Simulation summary

We ran PET-OMat-S (machine-learned potential) on trigonal Co2V (space group P-3m1) and found that its Voigt–Reuss–Hill shear modulus is 30.80 GPa, its Hill Young's modulus E_H is 87.38 GPa, its single-crystal elastic constant C11 is 248.7 GPa, its single-crystal elastic constant C12 is 146.9 GPa, its single-crystal elastic constant C13 is 120.9 GPa and its single-crystal elastic constant C33 is 338.1 GPa. When ZnLa4HgSe8 (space group I-4) (-2% biaxial strain in the (001) plane) is calculated with DFT (PBE), the strain along the (001) plane normal is 2.131 %. When orthorhombic CdPbSeTe (space group Amm2) (at a pressure of 4 GPa) is calculated with DFT (PBE), the average volume per atom is 28.3 Å3/atom. We ran PBE+U on CoNiMo2O8 (space group C2/m) and found that its enthalpy of formation is -1.82 eV atom⁻¹. We ran PET-MAD-S 1.6 (machine-learned potential) on monoclinic Ti3Hf2N5 (space group C2/m) ((001) plane strained biaxially by +2%, remaining dimensions unchanged) and found that its elastic strain energy is 14.45 meV atom⁻¹ and its average in-plane normal stress (+ tensile, − compressive) is 10.59 GPa. We ran HSE06@PBE on orthorhombic germanium difluoride (space group P212121) and found that its computed band-gap energy is 5.16 eV. When MgSiN2 (space group R-3m) is calculated with DFT (PBEsol), the static relative permittivity is 15.7. In experiments on MgSiN2 (Pna21), the static permittivity is 10 (powder). We ran DFT (PBE) on orthorhombic Mo2W2Nb (space group Fmmm) ((100) plane strained biaxially by +1%) and found that its computed band-gap energy is 0.00 eV. When tetragonal TiGeO4 (space group P-421m) ((001) plane strained biaxially by -0.75%) is calculated with PBE0, the computed band-gap energy is 3.95 eV. When trigonal Al3PAs2 (space group P3m1) ((0001) plane strained biaxially by +1%) is calculated with PBE+D3(BJ), the elastic strain energy is 2.324 meV atom⁻¹ and the average in-plane normal stress (+ tensile, − compressive) is 1.669 GPa. We ran PET-OMat-S (machine-learned potential) on orthorhombic Ni2PdPt3Fe2 (space group Pmm2) and found that its average volume per atom is 13.6 Å3/atom. When a nanosheet of SnMg2Se6Te is calculated with DFT (PBE), the electron affinity χ is 4.56 eV.